{"compound": "orthorhombic Cd₂ZnSe₃", "space_group": "Imm2", "method": "derived from AMSET without the carriers' screening of phonons (r2SCAN's bands fitted to HSE06's, with spin-orbit coupling), and from the phonons' Boltzmann equation (r2SCAN+rVV10)", "figure of merit zT at 900 K and optimal hole doping, with κl scaled from its 300 K value": 0.59}
{"compound": "monoclinic LiBa₂AlS₄", "space_group": "P2₁/m", "method": "DFT-r2SCAN", "V/N [Å3/atom]": 25}
{"compound": "hexagonal YZrN₂", "space_group": "P6₃/mmc", "method": "r2SCAN+rVV10", "shear elastic modulus [GPa]": 132, "Young's modulus (Y) [GPa]": 329}
{"compound": "rhombohedral Sc₂TeSe(011̄2) surface", "space_group": "R3m", "method": "DFT-r2SCAN", "surface energy γ [J m⁻²]": 0.7}
{"compound": "orthorhombic MgHf₂N₃", "space_group": "Cmmm", "method": "DFT-r2SCAN", "density [g/cc]": 10.46, "formation energy ΔEcp relative to the most competing phases [meV/atom]": 3, "cohesive energy (E_coh) [eV atom⁻¹]": 6.57, "DOS(EF) [per eV per atom]": 0.15}
{"compound": "LiC5", "space_group": "Cmmm", "system": "spin-orbit: if heavy", "method": "isotropic Eliashberg theory in r2SCAN", "r2SCAN superconducting transition temperature from isotropic Eliashberg theory including any spin-orbit correction [K]": 0.9}
{"compound": "GeSe", "space_group": "C2/m", "method": "DFT-r2SCAN", "compression modulus [GPa]": 15, "experiment": "GeSe (Pnma): bulk modulus = 37.9 GPa"}
{"compound": "hexagonal NaTaSe₂", "space_group": "P6₃/mmc", "method": "DFT-HSE06", "calculated VBM–CBM gap [eV]": 0.9}
{"compound": "rhombohedral Rb₁₂Ba₆O", "space_group": "R3̄", "method": "DFT-r2SCAN", "density [g/cc]": 2.02, "formation energy ΔEcp relative to the most competing phases [meV/atom]": 137, "cohesive energy (E_coh) [eV atom⁻¹]": 1.42, "DOS(EF) [per eV per atom]": 0.80}
{"compound": "cubic aluminum antimonide", "method": "r2SCAN+rVV10", "lattice thermal conductivity along the a axis at 300 K from the Boltzmann transport equation with r2SCAN [W/m·K]": 56.28, "κL along b at 300 K (r2SCAN, phonon BTE) [W/m·K]": 56.28, "lattice thermal conductivity κL in the c direction at 300 K from the phonon BTE with the r2SCAN functional [W/m·K]": 56.28, "mean free path above which phonons carry half of the heat at 300 K (Boltzmann transport, r²SCAN) [nm]": 322.9, "r2SCAN-BTE orientationally averaged lattice thermal conductivity at 300 K in the isotopically pure limit [W/m·K]": 58.67, "proportion of heat-carrying phonon scattering due to four-phonon interactions in an r2SCAN BTE calculation at 300 K [%]": 21.0, "experiment": "thermal conductivity = 0.57 W/(cm K) (300 K, lattice part), thermal conductivity = 60 W/(m K) (298 K, undoped)"}
{"compound": "K3In3Si20", "space_group": "Pm-3n", "method": "DFT-r2SCAN", "compression modulus [GPa]": 70}
{"compound": "MgHgO2", "space_group": "R-3m", "method": "DFT-r2SCAN", "shear elastic modulus [GPa]": 29.4, "Young's modulus (Y) [GPa]": 80.9}
{"compound": "La2YTa3O12", "space_group": "C2/c", "method": "DFT-r2SCAN", "compression modulus [GPa]": 143}
{"compound": "trigonal Na₇Cr₄O₈", "space_group": "P3̄m1", "method": "DFT-r2SCAN", "V/N [Å3/atom]": 13}
{"compound": "monoclinic Ca₂YC₆(101̄) surface", "space_group": "C2/m", "method": "DFT-r2SCAN", "workfunction [eV]": 3.3}
{"compound": "Ti₄SiC₃ MAX phase", "method": "DFT-r2SCAN", "compression modulus [GPa]": 206}
{"compound": "NaNiGa2", "space_group": "Cmcm", "method": "r2SCAN+rVV10", "density [g/cc]": 5.17, "formation energy ΔEcp relative to the most competing phases [meV/atom]": 127, "cohesive energy (E_coh) [eV atom⁻¹]": 3.22, "DOS(EF) [per eV per atom]": 0.29}
{"compound": "NaCa2Ga2N2F", "space_group": "I4/mmm", "system": "spin-orbit: if heavy", "method": "DFT-r2SCAN", "phonon-limited electrical resistivity at 300 K in the lowest-resistivity direction [μΩ·cm]": 11.12, "resistivity anisotropy ρ_max/ρ_min": 2318, "Ziman resistivity ρe-ph at T = 77 K (r²SCAN plus SOC correction, if any) [μΩ·cm]": 2.70, "phonon-limited TCR at 300 K (r2SCAN, including any SOC correction) [% per K]": 0.373, "Drude relaxation time at 300 K (r2SCAN, with any spin-orbit correction) [fs]": 22.7, "bare plasma frequency from the r2SCAN functional, after any correction for spin-orbit effects [eV]": 3.60}
{"compound": "orthorhombic Y₃Ni₂Be₃Si₃", "space_group": "Imm2", "method": "DFT-r2SCAN", "remark": "the magnetic order is undecided", "maximum local magnetic moment [Bohr magnetons]": 0.31, "spontaneous magnetization [T]": 0.04, "absolute spin polarisation at the Fermi level [%]": 4, "ferromagnetic stabilization energy relative to the lowest competing magnetic order [meV per magnetic atom]": 0.0}
{"compound": "orthorhombic CsKSb", "space_group": "Pnma", "method": "r2SCAN+rVV10", "calculated Eg (direct) [eV]": 0.48}
{"compound": "orthorhombic potassium zirconate", "space_group": "Pnma", "method": "HSE06+D3", "net magnetization [μB/atom]": 0.0}
{"compound": "MgTaVRh3Sb3", "space_group": "Cm", "method": "SCAN", "V/N [Å3/atom]": 19}
{"compound": "triclinic SbAs₇Cl₂₀", "space_group": "P1", "method": "G₀W₀@r2SCAN", "calculated smallest vertical QP gap minus fundamental QP gap (G₀W₀ without e–h interaction) [eV]": 0.00}
{"compound": "orthorhombic Sc₂ZnB₆", "space_group": "Cmmm", "method": "DFT-r2SCAN", "ρ(300 K) for 8 nm × 8 nm wire (r2SCAN, SOC-corrected where applicable) [μΩ·cm]": 16.6, "Drude relaxation time at 300 K (r2SCAN, with any spin-orbit correction) [fs]": 19.7, "Ziman resistivity ρe-ph at T = 77 K (r²SCAN plus SOC correction, if any) [μΩ·cm]": 0.68, "bare plasma frequency from the r2SCAN functional, after any correction for spin-orbit effects [eV]": 4.09, "temperature coefficient of the phonon-limited resistivity at 300 K [% per K]": 0.529, "ratio of worst-direction to best-direction resistivity in r2SCAN, after any SOC correction": 4.00}
{"compound": "rhombohedral alumina", "space_group": "R3̄", "method": "DFT-r2SCAN", "density [g/cc]": 3.86, "formation energy ΔEcp relative to the most competing phases [meV/atom]": 86, "cohesive energy (E_coh) [eV atom⁻¹]": 6.36, "experiment": "Al2O3 (phase not stated): cohesive energy = 3077 kJ/mol, or 6.378 eV per atom (atomization enthalpy at 298 K, from tabulated formation and atomization enthalpies, thermochemical cycle); Al2O3 (trigonal, R-3c): density = 3.9 g/cm³"}
{"compound": "orthorhombic Y₂Bi₁₂O₁₄(TeO₃)₄TeSe₂", "space_group": "Fmm2", "method": "r2SCAN+rVV10", "V/N [Å3/atom]": 17}
{"compound": "rhombohedral TaVC₂", "space_group": "R3̄m", "method": "DFT-r2SCAN", "compression modulus [GPa]": 289}
{"compound": "hexagonal NbAl₅", "space_group": "P6̄2c", "method": "anisotropic Eliashberg theory in PBEsol", "anisotropic Eliashberg Tc [K]": 6.8}
{"compound": "ZnAs2Cl2", "space_group": "R-3m", "method": "HSE06+D3", "net magnetization [μB/atom]": 0.0}
{"compound": "cubic Hf₂ZrN₄(100) surface", "space_group": "Fd3̄m", "method": "DFT-r2SCAN", "E_vac − E_VBM [eV]": 4.7}
{"compound": "orthorhombic Sr₉Y₂O₁₂", "space_group": "Cmmm", "method": "the Bethe-Salpeter equation (on r2SCAN's bands)", "BSE-calculated electron–hole binding energy of the lowest-lying spin-singlet exciton [eV]": 0.464, "exciton singlet–triplet splitting [meV]": 33.4, "E(first non-dark singlet) − E(S1) [meV]": 0.000}
{"compound": "hexagonal Mo₄BS₈Br₃(0001) surface", "space_group": "P6̄", "method": "r2SCAN+rVV10", "surface energy γ [J m⁻²]": 0.1}